Computed values

rhombohedral scandium silver sulfide (ScAgS2) (space group R3m, no. 160)
functional: PBE
volume: 21.1 Å³ per atom

orthorhombic InGaPSb (space group Pmm2, no. 25), biaxial ε∥ = -2.4%, (001) plane
functional: PET-OMAD-S+D3(BJ) (machine-learned potential)
volume: 25.4 Å³ per atom

orthorhombic platinum nickel silicide (PtNiSi2) (space group Pmn2_1, no. 31)
functional: PET-OMat-S (machine-learned potential)
volume: 13.8 Å³ per atom

tetragonal Nb-Mo-Co compound Nb3MoCo8 (space group P-4m2, no. 115)
functional: SevenNet-0 (machine-learned potential)
volume: 12.7 Å³ per atom

HfC (space group P-6m2)
functional: PBE
volume: 13.2 Å³ per atom

orthorhombic barium difluoride (space group Pnma, no. 62)
functional: PBEsol
volume: 17.5 Å³ per atom
experiment: BaF2 (Fm-3m): volume 19.86 Å³/atom (diffraction)

hexagonal cobalt palladium silicide (CoPdSi) (space group P-62m, no. 189), AFM, alternating (0001) planes
functional: PBEsol
volume: 12.2 Å³ per atom

cubic Lu-Hg-Sn compound LuHgSn (space group F-43m, no. 216)
functional: optB88-vdW
volume: 26.8 Å³ per atom

orthorhombic Mg-Eu-Co-Al compound MgEuCoAl3 (space group Pmma, no. 51)
functional: PBE+U
volume: 19.3 Å³ per atom

tetragonal yttrium orthoniobate (space group P-4m2, no. 115), pressurized to 15 GPa
functional: SevenNet-0 (machine-learned potential)
remark: doubtful
volume: 10.8 Å³ per atom
experiment: YNbO4 (C2/c) at ambient pressure: volume 12.22 Å³/atom (diffraction)

tetragonal tungsten molybdenum oxide (WMoO6) (space group P4/mmm, no. 123), pressurized to 10 GPa
functional: SevenNet-l3i5 (machine-learned potential)
volume: 13.7 Å³ per atom

orthorhombic Sn5SSe4 (space group Immm, no. 71)
functional: r²SCAN
volume: 26.7 Å³ per atom

orthorhombic Ti2SiGe (space group Pmmm, no. 47)
functional: PBE
volume: 15.5 Å³ per atom

monoclinic hafnium zirconate (space group Pc, no. 7)
functional: MACE-MPA-0+D3(BJ) (machine-learned potential)
volume: 11.3 Å³ per atom

K2Hg3Si2S8 (space group C2)
functional: PET-OMat-S (machine-learned potential)
volume: 27.1 Å³ per atom

GeSi3 (space group C2/m)
functional: PBEsol
volume: 20.6 Å³ per atom

Nb2O5 (space group P2/m), -1% uniaxial strain along [010]
functional: PET-OMat-S (machine-learned potential)
volume: 14.3 Å³ per atom
experiment: unstrained Nb2O5 (C2/c): volume 11.91 Å³/atom (diffraction)

marcasite-type ruthenium diphosphide (space group Pnnm, no. 58)
functional: PBE
volume: 14.7 Å³ per atom
experiment: volume 14.42 Å³/atom (diffraction)

Al7PAs5Sb (space group R3m)
functional: PET-OMAD-S (machine-learned potential)
volume: 23.3 Å³ per atom

B20 iron monosilicide, biaxial ε∥ = +1.6%, (001) plane
functional: r²SCAN
volume: 10.9 Å³ per atom

beta-NaFeO2-type magnesium silicon nitride, biaxial ε∥ = +0.8%, (001) plane
functional: PET-OMat-S (machine-learned potential)
volume: 11.0 Å³ per atom

monoclinic Mo4S3Se2Te3 (space group Pm, no. 6)
functional: PET-OMAD-S+D3(BJ) (machine-learned potential)
volume: 19.4 Å³ per atom

orthorhombic ruthenium cobalt palladium silicide (RuCo2PdSi8) (space group Pmmm, no. 47), pressurized to 12 GPa
functional: PBEsol
volume: 13.0 Å³ per atom

orthorhombic Al2Se2ClBr (space group Pmm2, no. 25), biaxial ε∥ = -1.2%, (001) plane
functional: PET-MAD-S 1.6+D3(BJ) (machine-learned potential)
volume: 22.2 Å³ per atom

tetragonal hafnium germanate (space group P-42_1m, no. 113)
functional: PBEsol
volume: 11.0 Å³ per atom
experiment: HfGeO4 (I41/a): volume 10.34 Å³/atom (diffraction)

hcp Cd (space group P63/mmc)
functional: SCAN
volume: 21.6 Å³ per atom
experiment: volume 21.59 Å³/atom (diffraction)

rock-salt stannous telluride (space group Fm-3m, no. 225)
functional: rSCAN
volume: 32.4 Å³ per atom
experiment: volume 31.11 Å³/atom (diffraction)

trigonal SiSn (space group P-3m1, no. 164)
functional: PBEsol
volume: 26.4 Å³ per atom

tetragonal niobium(III) nitride (space group I4_1md, no. 109)
functional: PET-OMat-S (machine-learned potential)
volume: 11.1 Å³ per atom
experiment: NbN (Fm-3m): volume 10.57 Å³/atom (diffraction)

rhombohedral dibismuth tritelluride (space group R-3m, no. 166), biaxial ε∥ = +0.8%, (0001) plane
functional: LDA
volume: 33.4 Å³ per atom
experiment: unstrained Bi2Te3 (R-3m): volume 33.95 Å³/atom (diffraction)

trigonal GeSi5C5Sn (space group P3m1, no. 156), biaxial ε∥ = +0.5%, (0001) plane
functional: PBE
volume: 12.9 Å³ per atom

hexagonal tantalum molybdenum nitride (TaMoN2) (space group P-6m2, no. 187)
functional: PBE
volume: 10.6 Å³ per atom